Computed values

r²SCAN run on Bi2Ga2Al2O9 in Pbam finished: hydrostatic pressure coefficient of the energy gap = -23.0 meV/GPa, calculated ∂E_g/∂(ln V) = 2.67 eV, calculated volume deformation potential of the minimum direct band gap = 2.67 eV, incompressibility K = 116 GPa
r²SCAN+rVV10 run on C6H12N2S2 in P21/c finished: hydrostatic pressure coefficient of the energy gap = -9.4 meV/GPa, calculated ∂E_g/∂(ln V) = 0.14 eV, calculated volume deformation potential of the minimum direct band gap = 0.35 eV, incompressibility K = 14.5 GPa
r²SCAN+rVV10 run on C2H2N6 in P21/c finished: hydrostatic pressure coefficient of the energy gap = -139 meV/GPa, calculated ∂E_g/∂(ln V) = 2.82 eV, calculated volume deformation potential of the minimum direct band gap = 1.71 eV, incompressibility K = 20.4 GPa
r²SCAN+rVV10 run on C12H20N14Ni in P-1 finished: hydrostatic pressure coefficient of the energy gap = -85.8 meV/GPa, calculated ∂E_g/∂(ln V) = 1.55 eV, calculated volume deformation potential of the minimum direct band gap = 1.55 eV, incompressibility K = 18.1 GPa
r²SCAN run on CdSiAsP in Cc finished: hydrostatic pressure coefficient of the energy gap = -31.6 meV/GPa, calculated ∂E_g/∂(ln V) = 2.38 eV, calculated volume deformation potential of the minimum direct band gap = 2.38 eV, incompressibility K = 75.3 GPa
r²SCAN run on ScSnF5 in Immm finished: hydrostatic pressure coefficient of the energy gap = -92.3 meV/GPa, calculated ∂E_g/∂(ln V) = 6.08 eV, calculated volume deformation potential of the minimum direct band gap = 3.28 eV, incompressibility K = 65.9 GPa
r²SCAN+rVV10 run on brucite Mg(OH)2 finished: hydrostatic pressure coefficient of the energy gap = 116 meV/GPa, calculated ∂E_g/∂(ln V) = -6.30 eV, calculated volume deformation potential of the minimum direct band gap = -6.30 eV, incompressibility K = 54.5 GPa; vs expt.: bulk modulus = 39.6 GPa (brucite)
r²SCAN+rVV10 run on Sr4GeAs4 in P-43n finished: hydrostatic pressure coefficient of the energy gap = -20.7 meV/GPa, calculated ∂E_g/∂(ln V) = 0.99 eV, calculated volume deformation potential of the minimum direct band gap = 0.99 eV, incompressibility K = 47.6 GPa
r²SCAN run on Rb3PdH5 in P4/mbm finished: hydrostatic pressure coefficient of the energy gap = -83.1 meV/GPa, calculated ∂E_g/∂(ln V) = 1.33 eV, calculated volume deformation potential of the minimum direct band gap = 1.33 eV, incompressibility K = 16.0 GPa
r²SCAN run on MoN2 in P-6m2 finished: hydrostatic pressure coefficient of the energy gap = 7.5 meV/GPa, calculated ∂E_g/∂(ln V) = -2.54 eV, calculated volume deformation potential of the minimum direct band gap = -3.12 eV, incompressibility K = 337 GPa; vs expt.: MoN2 (3-layer polytype, R3m): bulk modulus = 77 GPa (powder, 300 K, synchrotron XRD in diamond-anvil cell)
r²SCAN+rVV10 run on MnTiSe3 in P21/m finished: hydrostatic pressure coefficient of the energy gap = -58.6 meV/GPa, calculated ∂E_g/∂(ln V) = 2.05 eV, calculated volume deformation potential of the minimum direct band gap = 2.05 eV, d(log moment)/d(log volume) = 0.05, incompressibility K = 35.0 GPa
r²SCAN+rVV10 run on InGaSeS in P3m1 finished: hydrostatic pressure coefficient of the energy gap = -99.7 meV/GPa, calculated ∂E_g/∂(ln V) = 2.54 eV, calculated volume deformation potential of the minimum direct band gap = 2.54 eV, incompressibility K = 25.5 GPa
r²SCAN run on TlSnF7 in P21/c finished: hydrostatic pressure coefficient of the energy gap = 128 meV/GPa, calculated ∂E_g/∂(ln V) = -6.05 eV, incompressibility K = 47.4 GPa
r²SCAN run on Cd2ZnO3 in Imm2 finished: hydrostatic pressure coefficient of the energy gap = -1.2 meV/GPa, calculated ∂E_g/∂(ln V) = 0.14 eV, calculated volume deformation potential of the minimum direct band gap = 0.14 eV, incompressibility K = 119 GPa
r²SCAN run on CsCOF3 in P21/c finished: hydrostatic pressure coefficient of the energy gap = 247 meV/GPa, calculated ∂E_g/∂(ln V) = -3.78 eV, calculated volume deformation potential of the minimum direct band gap = -3.83 eV, incompressibility K = 15.3 GPa
r²SCAN+U run on CaMnTi(PO4)3 in Cc finished: hydrostatic pressure coefficient of the energy gap = -0.2 meV/GPa, calculated ∂E_g/∂(ln V) = 0.03 eV, calculated volume deformation potential of the minimum direct band gap = 0.03 eV, d(log moment)/d(log volume) = 0.17, incompressibility K = 129 GPa
r²SCAN+rVV10 run on C12H8CuN5S2 in P-1 finished: hydrostatic pressure coefficient of the energy gap = -45.5 meV/GPa, calculated ∂E_g/∂(ln V) = 0.54 eV, calculated volume deformation potential of the minimum direct band gap = 0.54 eV, incompressibility K = 11.9 GPa
r²SCAN run on CaTi2SnO6 in Amm2 finished: hydrostatic pressure coefficient of the energy gap = -44.9 meV/GPa, calculated ∂E_g/∂(ln V) = 3.64 eV, calculated volume deformation potential of the minimum direct band gap = 3.64 eV, incompressibility K = 81.1 GPa
r²SCAN run on Ba2CuTaO6 in Fm-3m finished: hydrostatic pressure coefficient of the energy gap = 22.6 meV/GPa, calculated ∂E_g/∂(ln V) = -3.44 eV, d(log moment)/d(log volume) = -0.34, incompressibility K = 152 GPa
r²SCAN+rVV10 run on In2S3 in P61 finished: hydrostatic pressure coefficient of the energy gap = -15.9 meV/GPa, calculated ∂E_g/∂(ln V) = 0.45 eV, calculated volume deformation potential of the minimum direct band gap = 0.45 eV, incompressibility K = 28.4 GPa; vs expt.: In2S3 (I41/amd): bulk modulus = 63 GPa (powder, high-pressure X-ray diffraction); In2S3 (spinel, Fd-3m): pressure slope of the gap = 76 meV/GPa (298 K, indirect gap, optical absorption)
r²SCAN+rVV10 run on ZnScInSe3 in Cmcm finished: hydrostatic pressure coefficient of the energy gap = -59.0 meV/GPa, calculated ∂E_g/∂(ln V) = 1.99 eV, calculated volume deformation potential of the minimum direct band gap = 1.99 eV, incompressibility K = 33.8 GPa
r²SCAN run on Zr2ON2 in P1 finished: hydrostatic pressure coefficient of the energy gap = -3.2 meV/GPa, calculated ∂E_g/∂(ln V) = 0.68 eV, calculated volume deformation potential of the minimum direct band gap = 0.08 eV, incompressibility K = 212 GPa
r²SCAN+rVV10 run on Ba4HfS6 in R-3c finished: hydrostatic pressure coefficient of the energy gap = -21.6 meV/GPa, calculated ∂E_g/∂(ln V) = 1.08 eV, calculated volume deformation potential of the minimum direct band gap = 1.26 eV, incompressibility K = 49.8 GPa
r²SCAN+rVV10 run on BaLaAuTe2S in Cmcm finished: hydrostatic pressure coefficient of the energy gap = -23.7 meV/GPa, calculated ∂E_g/∂(ln V) = 1.12 eV, calculated volume deformation potential of the minimum direct band gap = 0.56 eV, incompressibility K = 47.3 GPa